Computed values

[DFT (PBEsol)] Hf1 Si4 Zr1 in Amm2, #38 (remark: doubtful: it includes the strain energy of another functional's geometry): formation energy from the elements = -0.7 eV/atom
[r2SCAN meta-GGA] VWO5 in I4mm, at 6 GPa: average DOS within approximately ±0.2 eV of the Fermi level = 0.303 states/eV per atom
[SevenNet-l3i5 (machine-learned potential)] F6 Li2 Ti1 in P42/mnm, #136: average volume per atom = 11 Å³ per atom [expt.: volume = 10.64 Å³/atom (diffraction)]
[PBEsol+D3(BJ)] Ga1 Li1 O2 in P4/mmm, #123 (remark: without LO-TO splitting): top zone-centre optical mode = 699 1/cm
[WC] cubic BaTiO3: average volume per atom = 13 Å³ per atom [expt.: volume = 12.89 Å³/atom (diffraction)]
[PBE+U] BaSrNiO3 in C2/c: formation energy from the elements = -2.3 eV/atom
[r2SCAN+D3(BJ)] Sb4 Se1 Te5 in Cm, #8, external pressure of 1 GPa: average volume per atom = 31 Å³ per atom
[DFT (PBEsol)] B1 CsCl: average volume per atom = 41 Å³ per atom [expt.: volume = 43.24 Å³/atom (diffraction)]
[DFT (PBEsol)] Cu2 Ga1 In1 O4 in P-3m1, #164, [1-100] axis strained uniaxially by +1.2%: E_strain = 0.651 meV/atom, axial stress under uniaxial loading (tensile positive) = 1.600 GPa
[PBE+D3(BJ)] B1 Ga1 N1 P1 in P-6m2, #187: me* = 0.23 m_e
[PET-OMAD-S (machine-learned potential)] As1 Ba1 Y1 in I4/mmm, #139, +1% isotropic strain within the (110) plane: E_strain = 2.144 meV/atom, direction-averaged in-plane stress σip (positive for tension) = 1.279 GPa
[DFT (PBEsol)] ZrSe2, sheet: ionization potential (IP) = 5.5 eV
[DFT (PBE)] Ge2 S3 Se1 in P3m1, #156 (remark: doubtful: it includes the strain energy of another functional's geometry): formation energy from the elements = -0.2 eV/atom
[PBE+U] C1 Mn2 O4 in Fddd, #70: average volume per atom = 10 Å³ per atom
[GFN1-xTB (tight binding)] Ag2 Br1 I1 in R3m, #160 (remark: without LO-TO splitting): top zone-centre optical mode = 150 1/cm
[rev-vdW-DF2] SnPbSTe in Pmn21: formation energy from the elements = -0.4 eV/atom
[WC] Co1 Pt1 in Pm-3m, #221: net magnetic moment μ = 1.1 Bohr magnetons per atom [expt.: Co1 Pt1 (P4/mmm): saturation moment per atom = 1.2 μB (magnetization)]
[DFT-LDA] rock-salt ScN in Fm-3m, +3% biaxial strain in the (111) plane: average volume per atom = 11 Å³ per atom [expt.: unstrained ScN (Fm-3m): volume = 10.94 Å³/atom (diffraction)]
[DFT (PBE)] As3 Ga1 In1 Sb1 in P3m1, #156: average DOS within approximately ±0.2 eV of the Fermi level = 0.175 states/eV per atom
[DFT-LDA] Hf1 O8 Ti2 V1 in Pm, #6 (remark: doubtful: it includes the strain energy of another functional's geometry): formation energy from the elements = -3.3 eV/atom
[DFT (PBE)] Mo1 Re1 S3 Se1, 2D slab, under an in-plane biaxial strain of -0.5% (remark: doubtful): work function Φ = 4.2 eV
[GFN1-xTB (tight binding)] Bi1 In1 Pb1 Te4 in I-4m2, #119: average volume per atom = 31 Å³ per atom
[PBE+U] Cr2 F7 Rb1 in P2/m, #10: formation energy from the elements = -3.1 eV/atom
[GFN1-xTB (tight binding)] Mo1 S2 Se2 W1 in Cm, #8, +0.75% isotropic strain within the (100) plane (remark: doubtful: it relaxed to a cell whose proportions differ from the given one's by over 8%): average volume per atom = 18 Å³ per atom
[DFT (PBEsol)] TiAl3N4 in Pm-3m (remark: doubtful: it includes the strain energy of another functional's geometry): formation energy from the elements = -1.6 eV/atom
[r2SCAN meta-GGA] Ba2 Mn3 O7 Y1 in Pmmm, #47: net magnetic moment μ = 1.0 Bohr magnetons per atom
[DFT (PBE)] Ge2 Hf1 Si2 Ta1 in C2, #5: average DOS within approximately ±0.2 eV of the Fermi level = 0.279 states/eV per atom
[r2SCAN meta-GGA] A15 Cr3Pt, initial space group Pm-3n: average DOS within approximately ±0.2 eV of the Fermi level = 1.456 states/eV per atom
[GFN1-xTB (tight binding)] Ge1 Si3 in Fmm2, #42, -2% isotropic strain within the (100) plane: computed E_gap = 0.0 eV
[PET-MAD-S 1.6 (machine-learned potential)] Au1 Li1 Mg1 Sn1 in F-43m, #216 (remark: without LO-TO splitting): top zone-centre optical mode = 309 1/cm
[r2SCAN meta-GGA] Ba2 La1 O6 Ta1 in R-3, #148 (remark: doubtful: the cell is unstable against strain in DFT): elastic modulus C11 = 165.8 GPa, elastic modulus C12 = 154.7 GPa, elastic modulus C13 = 92.64 GPa, elastic modulus C33 = 179.8 GPa, elastic modulus C44 = -2.50 GPa
[HSE06@PBE] Ba1 Hf2 O6 Pb1 in P4/mmm, #123, -2.4% (001) biaxial strain, out-of-plane dimension fixed: computed Eg (direct) = 4.838 eV